[PBE+D3(BJ)] nevskite (BiSe): lattice parameter a = 4.217 Å, unit-cell edge length c = 22.61 Å, calculated density = 8.238 g/cm^3, average nearest-neighbor distance = 2.933 Å; vs experimental value: a = 5.99 Å (298 K), density 8.31 g/cm³ (nevskite)
[DFT (PBE)] KNi2P4 (No. 70): lattice parameter a = 5.219 Å, lattice constant b = 9.619 Å, unit-cell edge length c = 19.03 Å
[DFT (PBEsol)] rock salt ScN: lattice parameter a = 4.473 Å, calculated density = 4.378 g/cm^3, average nearest-neighbor distance = 2.236 Å, minimum Sc–neighbor distance d_min = 2.236 Å; vs experimental value: a = 4.501 Å (rock-salt, relaxed), density 4.21 g/cm³ (B1)
[DFT (PBE)] Na2LiS3 (No. 38), at 4.5 GPa: lattice parameter a = 5.049 Å, lattice constant b = 12.45 Å, unit-cell edge length c = 7.136 Å, calculated density = 2.208 g/cm^3, average nearest-neighbor distance = 2.420 Å, shortest S–X distance (X in the first shell) = 2.090 Å
[DFT (PBE)] InGaN2 (No. 8), -1.5% uniaxial strain along [100]: lattice parameter a = 12.30 Å, lattice constant b = 3.401 Å, unit-cell edge length c = 5.905 Å, calculated density = 6.425 g/cm^3, average nearest-neighbor distance = 2.018 Å, shortest In–X distance (X in the first shell) = 2.127 Å
[DFT (PBEsol)] rock-salt YSb (Fm-3m): lattice parameter a = 6.118 Å, calculated density = 6.110 g/cm^3, average nearest-neighbor distance = 3.059 Å; vs experimental value: a = 6.163 Å (rock salt, powder XRD refinement), density 5.97 g/cm³ (cubic)
[DFT (PBE)] Ge3SiO8 (No. 3), +3% uniaxial strain along [100]: lattice parameter a = 4.438 Å, lattice constant b = 5.290 Å, unit-cell edge length c = 4.728 Å, calculated density = 5.595 g/cm^3, average nearest-neighbor distance = 1.848 Å, shortest Si–X distance (X in the first shell) = 1.804 Å
[DFT (PBE)] Ni3Fe (No. 12), -0.5% biaxial strain in the (001) plane: lattice parameter a = 8.260 Å, lattice constant b = 2.487 Å, unit-cell edge length c = 4.366 Å, calculated density = 8.711 g/cm^3, average nearest-neighbor distance = 2.487 Å, shortest Fe–X distance (X in the first shell) = 2.487 Å
[DFT (PBEsol)] TlBiSe2 (R-3m), +1.2% biaxial strain in the (0001) plane: lattice parameter a = 4.291 Å, unit-cell edge length c = 21.87 Å, calculated density = 8.159 g/cm^3, average nearest-neighbor distance = 3.021 Å, shortest Tl–X distance (X in the first shell) = 3.198 Å, longest Tl bond length in the first coordination shell = 3.198 Å; vs experimental value: unstrained TlBiSe2 (R-3m): a = 4.25 Å (X-ray diffraction)
[DFT (PBE)] CoPtGeSi (P21), +1.2% uniaxial strain along [100]: lattice parameter a = 4.937 Å, lattice constant b = 4.576 Å, unit-cell edge length c = 4.991 Å, calculated density = 10.63 g/cm^3, average nearest-neighbor distance = 2.389 Å, shortest Pt–X distance (X in the first shell) = 2.377 Å
[DFT (PBE)] ZrTi2Si2Ge (No. 65), at 15 GPa: lattice parameter a = 3.665 Å, lattice constant b = 4.270 Å, unit-cell edge length c = 11.25 Å, calculated density = 5.957 g/cm^3, average nearest-neighbor distance = 2.579 Å, shortest Zr–X distance (X in the first shell) = 2.710 Å
[DFT (LDA)] KTlTeCl6 (P42/mmc), at 3 GPa: lattice parameter a = 6.707 Å, unit-cell edge length c = 9.481 Å, calculated density = 4.546 g/cm^3, average nearest-neighbor distance = 2.682 Å, shortest K–X distance (X in the first shell) = 3.349 Å, longest K bond length in the first coordination shell = 3.355 Å
[DFT (LDA)] AuInSn (Cm), +3% biaxial strain in the (001) plane: lattice parameter a = 15.82 Å, lattice constant b = 4.751 Å, unit-cell edge length c = 6.379 Å, calculated density = 10.00 g/cm^3, average nearest-neighbor distance = 2.817 Å, shortest Au–X distance (X in the first shell) = 2.790 Å
[DFT (PBE)] La2ScAlO6 (No. 123), at 5 GPa: lattice parameter a = 3.937 Å, unit-cell edge length c = 7.738 Å, calculated density = 6.171 g/cm^3, average nearest-neighbor distance = 2.071 Å
[DFT (PBE)] V5P4Br4 (Cm), +1% biaxial strain in the (001) plane: lattice parameter a = 12.14 Å, lattice constant b = 6.820 Å, unit-cell edge length c = 8.458 Å, calculated density = 4.658 g/cm^3, average nearest-neighbor distance = 2.399 Å, shortest P–X distance (X in the first shell) = 2.265 Å
[DFT (r2SCAN)] Ba3Al2Sn2 (Immm): lattice parameter a = 4.612 Å, lattice constant b = 5.279 Å, unit-cell edge length c = 20.71 Å, calculated density = 4.634 g/cm^3, average nearest-neighbor distance = 3.090 Å; vs experimental value: a = 4.594, b = 5.23, c = 20.634 Å (diffraction, on the paper's own axes)
[DFT (PBE)] Pb2HfTiS6 (No. 25), at 4 GPa: lattice parameter a = 4.802 Å, lattice constant b = 9.513 Å, unit-cell edge length c = 5.043 Å, calculated density = 6.004 g/cm^3, average nearest-neighbor distance = 2.436 Å, shortest Ti–X distance (X in the first shell) = 2.153 Å
[DFT (PBE)] hexagonal FeTe (No. 194) (remark: doubtful): lattice parameter a = 3.870 Å, unit-cell edge length c = 5.337 Å, calculated density = 8.802 g/cm^3, average nearest-neighbor distance = 2.602 Å; vs experimental value: a = 3.8, c = 5.651 Å (NiAs type, 298 K); FeTe (P4/nmm): density 6.8 g/cm³
[DFT (PBEsol)] Cd3Se2Te (No. 36), -2% biaxial strain in the (010) plane: lattice parameter a = 4.313 Å, lattice constant b = 22.40 Å, unit-cell edge length c = 7.311 Å, calculated density = 5.855 g/cm^3, average nearest-neighbor distance = 2.645 Å, shortest Cd–X distance (X in the first shell) = 2.609 Å
[DFT (PBEsol)] HfZrN2 (No. 123): lattice parameter a = 3.199 Å, unit-cell edge length c = 4.520 Å, calculated density = 10.69 g/cm^3, average nearest-neighbor distance = 2.260 Å, shortest Hf–X distance (X in the first shell) = 2.260 Å, longest Hf bond length in the first coordination shell = 2.262 Å
[DFT (PBE)] Ge2Si3C3Sn2 (No. 156): lattice parameter a = 3.625 Å, unit-cell edge length c = 15.08 Å, calculated density = 4.867 g/cm^3, average nearest-neighbor distance = 2.098 Å
[PBE+D3(BJ)] Mo4S7Se (No. 6), -3% biaxial strain in the (001) plane: lattice parameter a = 5.315 Å, lattice constant b = 3.070 Å, unit-cell edge length c = 12.31 Å, calculated density = 5.682 g/cm^3, average nearest-neighbor distance = 2.390 Å, shortest Se–X distance (X in the first shell) = 2.506 Å
[DFT (PBE)] AlTaO4 (Cmc21), +1.5% uniaxial strain along [001]: lattice parameter a = 3.612 Å, lattice constant b = 16.09 Å, unit-cell edge length c = 5.101 Å, calculated density = 6.094 g/cm^3, average nearest-neighbor distance = 1.850 Å, shortest O–X distance (X in the first shell) = 1.797 Å; vs experimental value: unstrained AlTaO4 (alumotantite, Pbcn): density 7.47 g/cm³
[DFT (PBE)] Mg2LuCo9 (No. 194): lattice parameter a = 4.859 Å, unit-cell edge length c = 15.65 Å